Computed values

| compound | space group | case | functional | remark | highest Γ-point phonon frequency [cm⁻¹] | observed |
|---|---|---|---|---|---|---|
| ordered Cd0.5Zn0.5Te | P3m1, No. 156 | -0.75% [11-20] uniaxial strain | PET-MAD-S 1.6 (machine-learned potential) | without LO-TO splitting | 175 | - |
| PbSbS2Br | C2/m, No. 12 | - | SevenNet-l3i5 (machine-learned potential) | without LO-TO splitting | 292 | - |
| GeS | R3m | -3% biaxial strain in the (0001) plane | MACE-MPA-0 (machine-learned potential) | doubtful: it relaxed to a cell whose proportions differ from the given one's by over 8%; without LO-TO splitting | 243 | - |
| Na2O | Fm-3m | +1.6% biaxial strain in the (110) plane | PBEsol | without LO-TO splitting | 282 | - |
| ilmenite-type ZnSnO3 | R-3 | +1.5% biaxial strain in the (0001) plane | rigid-ion Morse (force field) | without LO-TO splitting | 740 | - |
| WAlN2 | P3m1, No. 156 | - | PET-OMAD-S (machine-learned potential) | without LO-TO splitting | 844 | - |
| BaCa2PbSe | P4/mmm, No. 123 | - | PBE | without LO-TO splitting | 271 | - |
| RuNiCuAl | P4mm, No. 99 | - | MACE-MPA-0 (machine-learned potential) | without LO-TO splitting | 270 | - |
| ordered Si0.5Ge0.5 | P-6m2, No. 187 | +1.6% [11-20] uniaxial strain, lateral dimensions fixed | GFN1-xTB (tight binding) | without LO-TO splitting | 421 | Si0.5Ge0.5 (diamond-type random alloy, Fd-3m): highest zone-centre phonon = 490 cm⁻¹ (film, 300 K, Raman scattering) |
| CdZnSeTe | Pmm2, No. 25 | - | Stillinger-Weber (force field) | without LO-TO splitting | 301 | - |
| tetragonal MoGe2 | - | - | PET-MAD-S 1.6 (machine-learned potential) | without LO-TO splitting | 253 | - |
| TaSi3Ge4 | P-43m, No. 215 | - | PET-OMat-S (machine-learned potential) | without LO-TO splitting | 354 | - |
| ordered In0.75Ga0.25P | P-43m, No. 215 | -2% [110] uniaxial strain | PBE | without LO-TO splitting | 322 | - |
| Sr2NbTiO6 | P4/mmm, No. 123 | - | SevenNet-l3i5 (machine-learned potential) | without LO-TO splitting | 596 | - |
| ZrVSiGe | Pmm2, No. 25 | - | PET-OMat-S (machine-learned potential) | without LO-TO splitting | 360 | - |
| Ba2CrMnO6 | P-3m1 | - | PET-OMat-S (machine-learned potential) | without LO-TO splitting | 640 | - |
| Fe4Co3Ni | Pmm2, No. 25 | - | SevenNet-l3i5 (machine-learned potential) | without LO-TO splitting | 313 | - |
| MnVP2Br2 | Pm | - | SevenNet-0 (machine-learned potential) | without LO-TO splitting | 407 | - |
| Ta2MoCd | Fm-3m, No. 225 | - | PET-OMAD-S (machine-learned potential) | without LO-TO splitting | 195 | - |
| Al3AsSb2 | Imm2, No. 44 | - | r2SCAN | without LO-TO splitting | 346 | - |
| ZnHgSeTe | P3m1, No. 156 | keeping the CdHgSeTe lattice | PBEsol | without LO-TO splitting | 173 | - |
| V4GeSi7 | C2 | - | PET-OMat-S (machine-learned potential) | without LO-TO splitting | 460 | - |
| HfSTe | - | sheet | WC | without LO-TO splitting | 295 | - |
| KScO2 | R-3m, No. 166 | under biaxial strain of -0.8% in the (0001) plane | MACE-MPA-0 (machine-learned potential) | without LO-TO splitting | 507 | - |
| TiSiS2 | Pmm2, No. 25 | - | LDA | without LO-TO splitting | 335 | - |
| ordered PtGe0.4Si0.6 | C2/m, No. 12 | - | PBEsol | without LO-TO splitting | 387 | - |
| hcp Nb | - | - | SevenNet-l3i5 (machine-learned potential) | without LO-TO splitting | 190 | - |
| zincblende CdO | - | - | SCAN | without LO-TO splitting | 335 | CdO (rocksalt, Fm-3m): highest zone-centre phonon = 262 cm⁻¹ (infrared measurements) |
| ordered Sn1.5Si0.5C | Cm, No. 8 | - | PET-OMat-S (machine-learned potential) | without LO-TO splitting | 911 | - |
| CsRbH2 | P4/mmm | - | PBEsol | without LO-TO splitting | 717 | - |
| ordered Hf0.5Ti0.5O2 | P2_1/c, No. 14 | - | r2SCAN | without LO-TO splitting | 808 | - |
| AlGaB2N4 | P-42m, No. 111 | - | LDA | without LO-TO splitting | 958 | - |